MACE-MPA-0 (machine-learned potential) predicts that MgTiCo6C2 (P4/mmm) (+1% uniaxial strain along [100]) has an average volume per atom of 10.6 Å3/atom.
GFN1-xTB (tight binding) gives orthorhombic AlB<sub>3</sub>P<sub>4</sub> (Imm2) (P = 2 GPa) an average volume per atom of 16.9 Å3/atom.
DFT (PBEsol) predicts that hexagonal WAs (P6<sub>3</sub>mc) has a crystal density of 12.74 g/cm^3, an average nearest-neighbor distance ⟨d<sub>NN</sub>⟩ of 2.535 Å, a lattice constant a of 2.969 Å, a c-axis lattice parameter of 8.835 Å and an average nearest-neighbor distance at the 4-coordinate As site of 2.544 Å.
DFT (PBE) predicts that NaRuO2 (R-3m) has a total magnetic moment per atom of 0.25 μB per atom.
MACE-MPA-0 (machine-learned potential) gives Cu2SeP (R-3m) a softest optical mode frequency at q = 0 (negative if unstable) of 54.57 cm^-1.
DFT (r2SCAN) gives monoclinic YScSi<sub>2</sub>O<sub>7</sub> (C2) a distance from scandium to the closest atom in its first coordination shell of 2.106 Å and a maximum first-shell Sc–neighbour separation r<sub>max</sub> of 2.145 Å.
DFT (PBEsol) predicts that tetragonal ordered W<sub>0.5</sub>Mo<sub>0.5</sub>O<sub>3</sub> (P4mm) (remark: without LO-TO splitting) has a highest optical phonon frequency at Γ of 1008 cm^-1.
PET-OMat-S (machine-learned potential) predicts that orthorhombic W<sub>2</sub>MoSi<sub>6</sub> (C222) (+2.4% biaxial strain in (100), no Poisson relaxation) has a strain energy per atom of 23.85 meV per atom and an average in-plane stress (tensile positive) of 11.00 GPa.
HSE06@PBE predicts that orthorhombic PbZrO<sub>3</sub> (lead(II) zirconate) (Pbam) has a theoretical direct band gap of 3.839 eV.
PET-OMat-S (machine-learned potential) predicts that tetragonal Ti<sub>4</sub>Ni<sub>3</sub>P<sub>8</sub> (P-4m2) (under biaxial strain of -1.6% in the (001) plane) has a strain energy per atom of 5.109 meV per atom and an average in-plane stress (tensile positive) of -3.901 GPa.
DFT (PBE) gives tetragonal AgReO<sub>4</sub> (silver(I) perrhenate) (I4<sub>1</sub>/a) an elastic stiffness constant C<sub>44</sub> of 4.13 GPa, a Poisson's ratio (Voigt–Reuss–Hill average) of 0.424, a polycrystalline longitudinal elastic wave velocity v<sub>l</sub> of 2.315 km s⁻¹, a polycrystalline transverse sound velocity of 0.843 km s⁻¹ and a θ<sub>D</sub> from the mean sound velocity of 115.4 K.
DFT (PBE) gives monoclinic ordered Sn<sub>0.25</sub>Si<sub>0.75</sub>O<sub>2</sub> (C2) a theoretical energy band gap of 3.61 eV.
MACE-MPA-0+D3(BJ) (machine-learned potential) gives trigonal ordered Hf<sub>0.6</sub>Zr<sub>0.4</sub>Se<sub>2</sub> (P-3m1) (under biaxial strain of -0.5% in the (0001) plane) (remark: without LO-TO splitting) a highest optical phonon frequency at Γ of 233 cm^-1.
DFT-LDA predicts that cubic NaCaNbBiO<sub>6</sub> (F-43m) has an electronic density of states near the Fermi level (within about 0.2 eV) of 0.173 states/eV per atom.
optB88-vdW gives ReMoS2Te2 (P3m1) (-1% biaxial strain in the (0001) plane) an electronic density of states near the Fermi level (within about 0.2 eV) of 0.478 states/eV per atom, a strain energy per atom of 2.140 meV per atom and an average in-plane stress (tensile positive) of -1.533 GPa.
DFT (PBE) predicts that tetragonal Mn<sub>6</sub>RuPtN<sub>2</sub> (P4/mmm) (remark: doubtful) has a formation energy per atom of -0.27 eV/atom.
PET-OMat-S (machine-learned potential) gives TiTaNbN3 (Imm2) (+3.6% shear strain between [010] and [100]) a strain energy per atom of 3.525 meV per atom and a shear stress τ of 2.983 GPa.
PET-OMAD-S+D3(BJ) (machine-learned potential) predicts that sinoite (disilicon dinitride oxide) (uniaxially strained by -1% along [001]) has an average volume per atom of 11.7 Å3/atom. Experimentally, unstrained Si2N2O (Cmc21) has a volume of 11.76 Å³/atom (diffraction).
DFT (PBEsol) gives tetragonal SrSe<sub>2</sub> (I4/mcm) a G<sub>VRH</sub> of 26.19 GPa, an E<sub>Hill</sub> of 66.17 GPa, an elastic stiffness constant C<sub>11</sub> of 73.49 GPa, an elastic stiffness constant C<sub>12</sub> of 49.24 GPa and an elastic stiffness constant C<sub>13</sub> of 25.00 GPa.
DFT (PBE) predicts that LaCuHf2O6 (P4/mmm) has a G<sub>VRH</sub> of 53.81 GPa, an E<sub>Hill</sub> of 145.8 GPa, an elastic stiffness constant C<sub>11</sub> of 308.0 GPa, an elastic stiffness constant C<sub>12</sub> of 65.52 GPa and an elastic stiffness constant C<sub>13</sub> of 110.8 GPa.
WC predicts that B2 iron rhodium has a total magnetic moment per atom of 2.08 μB per atom. When it is measured, the saturation moment per atom is 1.85 μB (CsCl-type, polycrystal, 52.0 at.% Rh; high-temperature ferromagnetic phase, extrapolated to 0 K, magnetization).
DFT (PBEsol) predicts that hexagonal TiPd<sub>6</sub>Ge<sub>3</sub>Si<sub>3</sub> (P-6m2) has a formation energy per atom of -0.38 eV/atom.
DFT-LDA gives B2 MgSc (Pm-3m) (-2% uniaxial strain along [110]) (remark: without LO-TO splitting) a highest optical phonon frequency at Γ of 283 cm^-1.
DFT (r2SCAN) predicts that trigonal RuCuAl (P3m1) (P = 9 GPa) (remark: without LO-TO splitting) has a highest optical phonon frequency at Γ of 378 cm^-1.
DFT (PBEsol) gives monoclinic Li<sub>2</sub>CoNiO<sub>4</sub> (C2/m) a total magnetic moment per atom of 0.12 μB per atom.
PET-MAD-S 1.6 (machine-learned potential) gives cubic CoAl (cobalt monoaluminide) (P2<sub>1</sub>3) (under biaxial strain of +1.5% in the (111) plane) an average volume per atom of 12.0 Å3/atom.
PBEsol+D3 predicts that 2H-SiC (P63mc) (-1.2% uniaxial strain along [1-100]) has an average volume per atom of 10.3 Å3/atom. When unstrained SiC (P63mc) is measured, the volume is 10.34 Å³/atom (diffraction).
DFT (PBEsol) gives Ge2N2O (Cc) (+1% uniaxial strain along [010]) a hole effective mass (harmonic mean over directions) of 1.808 mₑ.
SevenNet-l3i5+D3(BJ) (machine-learned potential) predicts that rhombohedral In<sub>2</sub>S<sub>3</sub> (diindium trisulfide) (R-3m) has a G<sub>VRH</sub> of 17.84 GPa, an E<sub>Hill</sub> of 46.64 GPa, an elastic stiffness constant C<sub>11</sub> of 104.6 GPa, an elastic stiffness constant C<sub>12</sub> of 48.54 GPa, an elastic stiffness constant C<sub>13</sub> of 17.98 GPa and an elastic stiffness constant C<sub>33</sub> of 40.19 GPa.
PET-OMat-S (machine-learned potential) gives a sheet of In2TeSe (remark: without LO-TO splitting) a highest optical phonon frequency at Γ of 202 cm^-1.
DFT-LDA predicts that monoclinic CdMnS<sub>2</sub> (Cm) (uniaxially strained by +1.2% along [100]) has an electron effective mass m* of 0.24 mₑ.
DFT (PBEsol) predicts that monoclinic ordered Sn<sub>0.25</sub>Ge<sub>0.75</sub>Te (Cm) (under biaxial strain of -1.2% in the (001) plane) (remark: doubtful: the gap is so narrow that the bands may be inverted) has a hole effective mass (harmonic mean over directions) of 0.115 mₑ.